DFT results

[PET-OMat-S (machine-learned potential)] LiZrPtIn [F-43m]: volume = 17.5 Å³ per atom
[SOGGA] ordered Mg0.5Cd0.5O [R3m]: volume = 13.9 Å³ per atom
[PET-MAD-S 1.6 (machine-learned potential)] CuNbO3 [C2/m], (100)-plane biaxial strain: -1.5%: volume = 13.3 Å³ per atom; vs experiment: unstrained CuNbO3 (C2/m): volume = 13.54 Å³/atom (diffraction)
[EAM (force field)] B2 CoFe [Pm-3m], -3% biaxial strain in the (111) plane: volume = 10.9 Å³ per atom; vs experiment: unstrained CoFe (Pm-3m): volume = 11.66 Å³/atom (diffraction)
[BEEF-vdW] Ti3Se2 [I4/mmm]: volume = 19.4 Å³ per atom
[LC-ωPBE] YTlSSe [P-6m2]: volume = 27.4 Å³ per atom
[LDA] gallium phosphide (GaP) [Cmc21]: volume = 20.1 Å³ per atom; vs experiment: GaP (F-43m): volume = 20.24 Å³/atom (diffraction)
[r2SCAN+rVV10] In2AlBAs4 [Amm2]: volume = 22.8 Å³ per atom
[r2SCAN] Na2HfSeO6 [R-3]: volume = 10.9 Å³ per atom
[rev-vdW-DF2] IrInO4 [I41md]: volume = 12.0 Å³ per atom
[TM] CaAuAs [Amm2]: volume = 22.2 Å³ per atom
[HSE06] VPd2Pt [P4/mmm], -0.8% biaxial strain in the (100) plane: volume = 14.6 Å³ per atom